DFT results

We ran mBEEF on Ni₃AuSn₂ (P6/mmm, no. 191) (P6/mmm order with 33% unlike pairs) (remark: doubtful) and found that its density of states within about 0.4 eV of the Fermi level is 0.534 states/eV per atom.

When Pd9NiSb2 (P4/mmm) is calculated with PBEsol, the volume is 15.1 Å³ per atom.

When LiMnAu2 (Fm-3m) is calculated with PBEsol, the net moment is 1.02 μB per atom.

When Mg₃PbSe₂Te₂ (Fmm2, no. 42) is calculated with HSE06, the calculated smallest direct gap is 2.514 eV and the hole mass (harmonic mean over directions) is 0.780 m_e.

We ran HSE06+D3(BJ) on WSCl4 (P-1) and found that its calculated smallest direct gap is 2.778 eV and its median energy of the optical transitions is 6.290 eV.

We ran HSE06 on In₂GaBNP₃ (P1, no. 1) (+2% biaxial strain in the (010) plane, other dimensions held) and found that its calculated smallest direct gap is 0.733 eV, its energy relative to the unstrained cell is 10.53 meV/atom and its mean in-plane stress, positive in tension is 4.759 GPa.

When PbTiGeO5 (C2/c) is calculated with MS2, the mean electron mass is 1.25 electron masses.

We ran PBEsol on Cd₆BeS₃Te₄ (R3m, no. 160) and found that its volume is 28.2 Å³ per atom.

We ran HSE06 on LaLu₅Ru₄Ni₂ (I4/mmm, no. 139) and found that its energy of formation is -0.48 eV per atom.

When CdZn₅S₆ (R3, no. 146) (+4.5% uniaxial strain along [11-20]) is calculated with WC, the mean electron mass is 0.16 electron masses.

When Sr₃Ta₂O₈ (R-3m, no. 166) (+2% uniaxial strain along [1-100]) is calculated with PBEsol (remark: doubtful: the cells may differ in a second way, such as a distortion that only some of them made, so their differences needn't come from the stated change), the hole mass (harmonic mean over directions) is 2.569 m_e, the energy relative to the unstrained cell is -0.884 meV/atom and the uniaxial stress, positive in tension is 0.403 GPa.

As measured, C7H6N2 (P21) has a volume of 9.55 Å³/atom (110 K, diffraction). We ran HSE06+D3 on C₇H₆N₂ (P2₁, no. 4) and found that its volume is 9.6 Å³ per atom.

We ran HSE06 on BaMoS4 (I41/a) (+2.4% biaxial strain in the (001) plane) and found that its calculated band gap is 1.92 eV.

When ordered Sc₀.₇₅In₀.₂₅N (Pm-3m, no. 221) (+2% biaxial strain in the (001) plane) is calculated with PET-OMat-S (machine-learned potential), the energy relative to the unstrained cell is 10.06 meV/atom and the mean in-plane stress, positive in tension is 6.468 GPa.

When AgCo₄MnSe₈ (F-43m, no. 216) is calculated with PET-OMat-S (machine-learned potential), the lowest optical phonon at the zone centre (negative if imaginary) is 93.60 cm⁻¹.

We ran PBEsol+SOC on Mn₄ZnGaC₂ (P-6m2, no. 187) and found that its density of states within about 0.2 eV of the Fermi level is 0.599 states/eV per atom, its largest spin moment on one atom is 2.214 μB and its largest orbital moment on one atom, in size is 0.019 μB.

We ran PBEsol on CsHAs₂MoO₉ (P2₁/c, no. 14) (remark: without LO-TO splitting) and found that its top optical phonon is 2521 cm⁻¹.

When TiTaRu3Al3 (Pmm2) is calculated with r2SCAN, the energy of formation is -0.47 eV per atom.

We ran PET-OMat-S (machine-learned potential) on Fe₈Zn (I4/mmm, no. 139) and found that its lowest optical phonon at the zone centre (negative if imaginary) is 101.5 cm⁻¹.

We ran PBEsol on Mg₆SSeTe₄ (P3m1, no. 156) and found that its hole mass (harmonic mean over directions) is 0.551 m_e.

When BaSr₃O₃ (Imm2, no. 44) is calculated with SevenNet-l3i5 (machine-learned potential), the bulk modulus is 42 GPa.

When Eu2NiCuAs2 (P-6m2) is calculated with PBEsol, the net moment is 2.24 μB per atom.

We ran SevenNet-0 (machine-learned potential) on La₂In₂Ge₂O (I4/mmm, no. 139) (on the lattice of La2Y2Ge2O) and found that its elastic constant C44 is 17.63 GPa, its Poisson's ratio (Hill average) is 0.297, its longitudinal speed of sound in a polycrystal is 3.549 km/s, its transverse speed of sound in a polycrystal is 1.906 km/s and its elastic Debye temperature is 217.5 K.

When Ag₂CoAl₃ (P4/mmm, no. 123) is calculated with LDA (remark: doubtful: it includes the strain energy of another functional's geometry), the energy of formation is -0.26 eV per atom.